compound, symmetry, system, method, result, observed
Ge3Sb5, P4mm, -, DFT (PBE), D_calc 6.296 g/cm3; mean NN distance 2.774 Å; lattice constant a 5.837 Å; lattice constant c 6.399 Å; mean bond length between the Ge site and its 6 nearest neighbours 3.015 Å, -
Pd2GeSi, C222, -, DFT (PBEsol), D_calc 8.619 g/cm3; mean NN distance 2.493 Å; lattice constant a 3.060 Å; cell length b 8.222 Å; lattice constant c 4.803 Å; mean bond length between the Pd site and its 6 nearest neighbours 2.599 Å, -
ordered Sr0.5Ca0.5SnO3, P4/mmm, -, DFT (PBE), D_calc 5.613 g/cm3; mean NN distance 2.211 Å; lattice constant a 5.779 Å; lattice constant c 4.085 Å; mean bond length between the Sn site and its 6 nearest neighbours 2.043 Å, -
layered hexagonal ScN, -, -, DFT (PBE), D_calc 3.622 g/cm3; mean NN distance 2.151 Å; lattice constant a 3.725 Å; lattice constant c 4.500 Å; mean bond length between the Sc site and its 4 nearest neighbours 2.175 Å, "ScN (cubic, Fm-3m): density = 4.21 g/cm³ (theoretical (fully dense) density)"
rock-salt NbC, Fm-3m, +1.6% biaxial strain in the (001) plane, DFT (PBE), D_calc 7.535 g/cm3; mean NN distance 2.229 Å; shortest Nb–neighbor distance in the first coordination shell 2.229 Å; longest Nb–X distance (X = first-shell neighbor) 2.277 Å; out-of-plane strain ε⊥ for the (001) orientation -0.549 %, "unstrained NbC (face-centred cubic, Fm-3m): density = 7.82 g/cm³"
Sr2TiNbSe6, P4/mmm, -, DFT (PBE), D_calc 5.032 g/cm3; mean NN distance 2.711 Å; lattice constant a 5.065 Å; lattice constant c 10.16 Å; mean bond length between the Se site and its 2 nearest neighbours 2.535 Å, -
ordered Zr0.75Hf0.25O2, I-42m, -, DFT (PBEsol), D_calc 7.282 g/cm3; mean NN distance 2.067 Å; lattice constant a 5.060 Å; lattice constant c 20.66 Å, -
K3Cl2Br, P-6m2, -, DFT (PBE), D_calc 2.164 g/cm3; mean NN distance 3.234 Å; lattice constant a 4.460 Å; lattice constant c 11.95 Å; mean bond length between the K site and its 6 nearest neighbours 3.255 Å, -
cubic CoZrF6, -, +2% (110) biaxial strain, DFT (r2SCAN), D_calc 3.306 g/cm3; mean NN distance 2.002 Å; longest Zr–X distance (X = first-shell neighbor) 2.023 Å; out-of-plane strain ε⊥ for the (110) orientation -2.075 %, -
ZrFeAuIn, P4mm, -, DFT (PBE), D_calc 10.38 g/cm3; mean NN distance 2.818 Å; lattice constant a 3.365 Å; lattice constant c 6.481 Å; mean bond length between the Fe site and its 9 nearest neighbours 2.834 Å, -
LaBi, Fm-3m, -, DFT (PBEsol), D_calc 8.188 g/cm3; mean NN distance 3.280 Å; lattice constant a 6.559 Å; mean bond length between the Bi site and its 6 nearest neighbours 3.280 Å, a = 6.58 Å (rock salt)
V2O5, I4/mmm, -, DFT (LDA), D_calc 2.904 g/cm3; mean NN distance 1.762 Å; lattice constant a 4.894 Å; lattice constant c 8.685 Å; mean bond length between the V site and its 5 nearest neighbours 1.775 Å, V2O5 (Pmmn): density = 3367 kg/m³ (298 K)
PtAl3, C2/m, -, DFT (PBE), D_calc 7.347 g/cm3; mean NN distance 2.591 Å; lattice constant a 8.703 Å; cell length b 3.123 Å; lattice constant c 4.638 Å; β angle of the conventional unit cell 98.21 degrees, -
TiCo3O6, R3, -, DFT (PBE), D_calc 5.642 g/cm3; mean NN distance 1.905 Å; lattice constant a 4.913 Å; lattice constant c 13.55 Å; mean bond length between the Co site and its 6 nearest neighbours 1.976 Å, -
Sc5BN6, P3m1, -, DFT (r2SCAN), D_calc 3.341 g/cm3; mean NN distance 1.971 Å; lattice constant a 3.474 Å; lattice constant c 15.20 Å; mean bond length between the Sc site and its 4 nearest neighbours 2.089 Å, -
La2Zr2O7, Fd-3m, -2.4% uniaxial strain along [001], DFT (PBEsol), D_calc 6.201 g/cm3; mean NN distance 2.153 Å; shortest O–neighbor distance in the first coordination shell 2.088 Å; longest O–X distance (X = first-shell neighbor) 2.318 Å; mean lateral strain ε_lat 0.716 %, "unstrained La2Zr2O7 (pyrochlore, Fd-3m): density = 6.05 g/cm³ (ceramic, theoretical X-ray density, XRD lattice constant)"